Simulation summary

NaAgSe (Cmme)
functional: DFT (r2SCAN)
remark: doubtful: it relaxed to a cell whose proportions differ from the given one's by over 8%
hole mass (harmonic mean over directions): 1.105 m_e

CoSnSi (F-43m)
functional: PET-OMAD-S (machine-learned potential)
transverse speed of sound in a polycrystal: 2.523 km/s
elastic Debye temperature: 336.6 K

Pd3AuZn4 (P4/mmm)
functional: DFT-PBEsol
formation energy: -0.5 eV per atom

TiAl6 (C2/m)
functional: hybrid DFT (HSE06)
density of states within about 0.2 eV of the Fermi level: 0.503 states/eV per atom

K2RuO2Cl4 (I4/mmm)
functional: AM05
calculated band gap: 1.3 eV

ordered Sn0.1Ge0.3Si0.6 (R3m), (0001) biaxial strain, ε = +1.2%
functional: MACE-MPA-0 (machine-learned potential)
energy relative to the unstrained cell: 2.983 meV/atom
mean in-plane stress, positive in tension: 1.731 GPa

NaRbS (P4_2/mmc)
functional: PBEsol+D3
hole mass (harmonic mean over directions): 2.181 m_e

HfZrCo2Zn (Imm2), +2.25% uniaxial strain along [010]
functional: DFT-PBEsol
lowest optical phonon at the zone centre (negative if imaginary): 130.8 cm⁻¹

ordered In0.2Al0.8As0.4Sb0.6 (Cm), uniaxial strain ε = -1% along [010]
functional: hybrid DFT (HSE06)
calculated band gap: 1.4 eV

WZ GaAs, (11-20) biaxial strain, ε = -1.5%
functional: PET-OMAD-S (machine-learned potential)
volume: 22 Å³ per atom
experiment: unstrained GaAs (F-43m): volume = 22.59 Å³/atom (diffraction)

zinc-blende BeS (F-43m), -1% biaxial strain in the (111) plane
functional: G0W0+BSE
refractive index at 589 nm with excitons: 2.423

γ-TiAl
functional: rev-vdW-DF2
lowest optical phonon at the zone centre (negative if imaginary): 257.0 cm⁻¹

KAgC2 (P4/mmm)
functional: MACE-MPA-0 (machine-learned potential)
lowest optical phonon at the zone centre (negative if imaginary): 91.21 cm⁻¹

Al4AsS3 (I4/mmm)
functional: hybrid DFT (HSE06)
remark: without LO-TO splitting
highest zone-center phonon: 287 cm⁻¹

BaPt3B2 (P6/mmm)
functional: DFT (LDA)
density of states within about 0.2 eV of the Fermi level: 0.462 states/eV per atom

In4As2NP (Cm)
functional: DFT (r2SCAN)
volume: 24 Å³ per atom

BeCdZn2S4 (Cm)
functional: DFT-PBEsol
bulk modulus: 76 GPa

In2S3 (R-3c)
functional: DFT (LDA)
calculated smallest direct gap: 0.747 eV
experiment: In2S3 (β, tetragonal, spinel type, I41/amd): smallest direct gap = 2.03 eV

B7P2As3Sb2 (R3m)
functional: DFT-PBEsol
formation energy: 0.1 eV per atom

CuGa3Sb2Te2 (P-4m2)
functional: DFT-PBEsol
bulk modulus: 53 GPa

PtRhCu2 (Cmmm)
functional: DFT (r2SCAN)
density: 13.43 g/cm³
mean distance to the nearest neighbour: 2.621 Å
lattice constant a: 5.445 Å
lattice constant b: 7.148 Å
lattice constant c: 2.700 Å
mean distance from the Rh site to its 12 nearest neighbours: 2.651 Å

CdHg4Zn3Te8 (P3m1)
functional: DFT (r2SCAN)
volume: 33 Å³ per atom

InPS4 (I-4)
functional: DD-r²SCANH
calculated band gap: 4.0 eV
experiment: band gap = 3.44 eV

CsLiTe (P4/nmm)
functional: DFT-PBEsol
volume: 34 Å³ per atom

CsIF2 (P6_3/mmc)
functional: DD-r²SCANH+SOC
calculated smallest direct gap: 6.049 eV

ordered Si0.5Sn0.5 (P3m1)
functional: r²SCANh
calculated band gap: 1.1 eV

Mg2PbSiSb4 (I-4), (001) biaxial strain, ε = -1.6%
functional: DFT (r2SCAN)
energy relative to the unstrained cell: 2.800 meV/atom
mean in-plane stress, positive in tension: -0.858 GPa

ordered Hg0.8Cd0.2Se0.2Te0.8 (R3m)
functional: DFT (r2SCAN)
volume: 34 Å³ per atom

GaAlO3 (P21/m), on the lattice of ScAlO3
functional: hybrid DFT (HSE06)
lowest optical phonon at the zone centre (negative if imaginary): 99.74 cm⁻¹

BaTiNb2O8 (P-3m1), -1.5% uniaxial strain along [11-20]
functional: DFT-PBEsol
volume: 17 Å³ per atom

Pt4Mg3In5 (P-43m)
functional: DFT-PBEsol
volume: 21 Å³ per atom

ordered W0.5Mo0.5Se2 (Cm), at 2 gigapascals
functional: r²SCAN+D3(BJ)
lowest optical phonon at the zone centre (negative if imaginary): 105.0 cm⁻¹